When SrLiAuGeS2Se2 [#1] is calculated with GGA-PBEsol, the transverse speed of sound in a polycrystal is 1.664 km/s and the elastic Debye temperature is 195.1 K.
We ran PET-OMat-S (machine-learned potential) on La3InS [#221] and found that its shear modulus (Hill average) is 25.18 GPa, its Young's modulus (Hill average) is 64.73 GPa, its elastic constant C11 is 125.0 GPa, its elastic constant C12 is 12.89 GPa, its elastic constant C44 is 13.74 GPa and its Poisson's ratio (Hill average) is 0.285.
When orthorhombic CaTiO3 [Pnma] is calculated with rigid-ion Morse (force field), the volume is 11.2 Å³/atom. As measured, it has a volume of 11.17 Å³/atom (298 K, diffraction).
We ran HSE on Cs5F4Cl [#12] and found that its calculated band gap is 6.54 eV.
We ran HSE on Ti4GeSiC2 [P-6m2] and found that its calculated band gap is 0.00 eV.
We ran GGA-PBEsol on Ba2SrH3O3Br3 [R3] (-1% uniaxial strain along [11-20]) and found that its lowest optical phonon at the zone centre (negative if imaginary) is 36.77 cm⁻¹, its mean electronic relative permittivity is 3.343 and its long-wavelength refractive index (mean over directions) is 1.828.
When WTi2ZrC4 [#160] is calculated with MACE-MPA-0 (machine-learned potential), the bulk modulus is 285 GPa.
When Ba2SrO3 [Cmcm] (at 4.5 GPa) is calculated with DD-RSH-CAM, the calculated band gap is 5.24 eV.
When MoRu4Co [#146] (+1.6% (0001) biaxial strain, out-of-plane dimension fixed) is calculated with r²SCAN (remark: without LO-TO splitting), the highest zone-center phonon is 231 cm-1.
When LiHg2BSe4 [#82] (+3% equibiaxial strain in (001)) is calculated with GGA-PBEsol, the lowest optical phonon at the zone centre (negative if imaginary) is 27.84 cm⁻¹.
When KRhS2 [#164] is calculated with GGA-PBEsol, the bulk modulus is 72 GPa.
We ran r²SCAN on KHgBiF6 [#174] (remark: without LO-TO splitting) and found that its highest zone-center phonon is 402 cm-1.